Computed values

Ba2TiSnO6 (space group P4mm) was studied in DFT (PBE), where its volume equals 14 Å³ per atom.

LiAlNb2O6 (space group Pmm2) (pressurized to 4 GPa) was studied in r2SCAN meta-GGA, where its volume equals 11 Å³ per atom.

Fe2Co3Ni3 (space group P-4m2) was studied in PET-OMat-S (machine-learned potential), where its volume equals 11 Å³ per atom.

Within r2SCAN meta-GGA, lanthanum aluminum germanide (space group I41md) is found to have a volume of 24 Å³ per atom. Measurements on LaAlGe (I41md) find a volume of 23.23 Å³/atom (diffraction).

Within DFT (PBE), copper indium oxide (space group P4mm) is found to have a volume of 13 Å³ per atom. When CuInO2 (R-3m) is measured, the volume is 13.60 Å³/atom (diffraction).

CoNi3Si8 (space group C2/m) was studied in DFT (PBEsol), where its volume equals 13 Å³ per atom.

LaCo2GeSi (space group I4mm) (biaxially strained by -0.75% in the (110) plane) was studied in DFT (PBEsol), where its volume equals 16 Å³ per atom.

Within DFT (PBEsol), zinc-blende SiGe (space group F-43m) (biaxially strained by -0.75% in the (001) plane) is found to have a volume of 21 Å³ per atom.

Within PET-MAD-S 1.6 (machine-learned potential), NbMo2 (space group Fmmm) is found to have a volume of 16 Å³ per atom.

t-selenium (biaxially strained by +3.6% in the (11-20) plane) was studied in PET-OMAD-S+D3(BJ) (machine-learned potential), where its volume equals 23 Å³ per atom. In the lab, unstrained Se (P3121) shows a volume of 27.26 Å³/atom (diffraction).

NbWO5 (space group I4mm) was studied in PET-OMAD-S (machine-learned potential), where its volume equals 18 Å³ per atom.

scandium oxide (space group P-3m1) was studied in DFT (PBEsol), where its volume equals 11 Å³ per atom. In experiments on Sc2O3 (Ia-3), the volume is 11.92 Å³/atom (diffraction).

Within r²SCAN+rVV10, In3AlAs4 (space group P3m1) is found to have a volume of 27 Å³ per atom.

Cd4S3Te (space group P3m1) (biaxially strained by -1.2% in the (0001) plane) was studied in vdW-DF-C09, where its volume equals 27 Å³ per atom.

Within DFT (PBE), In2TeS (space group R-3m) (at 0.5 GPa) is found to have a volume of 27 Å³ per atom.

hcp aluminum (space group P63/mmc) (biaxially strained by +1% in the (0001) plane) was studied in DFT (PBEsol), where its volume equals 17 Å³ per atom. Experiment gives unstrained Al (Fm-3m) a volume of 16.41 Å³/atom (diffraction).

HZO (space group I41/a) (biaxially strained by +1% in the (001) plane) was studied in DFT (PBE), where its volume equals 12 Å³ per atom.

LiAlHf2O6 (space group P4/mmm) was studied in DFT (PBEsol), where its volume equals 13 Å³ per atom.

Within rev-vdW-DF2, TaSnPt2S8 (space group P2/m) is found to have a volume of 20 Å³ per atom.

CdMnSe2 (space group P3m1) was studied in SevenNet-0 (machine-learned potential), where its volume equals 28 Å³ per atom.

Cu2Au (space group P63/mmc) (pressurized to 6 GPa) was studied in DFT (PBEsol), where its volume equals 13 Å³ per atom.

Within DFT (PBEsol), Cd2STe (space group P3m1) is found to have a volume of 29 Å³ per atom.

Within vdW-DF2, InGa3Se3S (space group P3m1) is found to have a volume of 29 Å³ per atom.

Within PET-OMat-S+D3(BJ) (machine-learned potential), Ga6N5P (space group P-6m2) is found to have a volume of 17 Å³ per atom.

Ba2BiIrO6 (space group Fm-3m) was studied in SevenNet-0 (machine-learned potential), where its volume equals 16 Å³ per atom.

Within r²SCAN+D3(BJ), Bi3SbTe6 (space group R3m) (-0.5% biaxial strain in the (0001) plane) is found to have a volume of 34 Å³ per atom.

Within MACE-MPA-0 (machine-learned potential), wurtzite zinc telluride (space group P63mc) is found to have a volume of 30 Å³ per atom. In experiments on ZnTe (P63mc), the volume is 27.59 Å³/atom (diffraction).

AlB2N3 (space group Cmcm) (pressurized to 4 GPa) was studied in rev-vdW-DF2, where its volume equals 10 Å³ per atom.

Within DFT (PBE), Sr4Te3Se (space group Pm-3m) is found to have a volume of 36 Å³ per atom.

Within r²SCAN+rVV10, WMoN2Cl2 (space group P-6m2) (pressurized to 5 GPa) is found to have a volume of 13 Å³ per atom.

BaAg2SnS4 (space group I222) was studied in revPBE, where its volume equals 27 Å³ per atom. Measurements on it find a volume of 24.78 Å³/atom (diffraction).

Within SevenNet-0 (machine-learned potential), HfNiGe2 (space group Pmn21) (under uniaxial strain of +1.2% in the [001] direction) is found to have a volume of 16 Å³ per atom.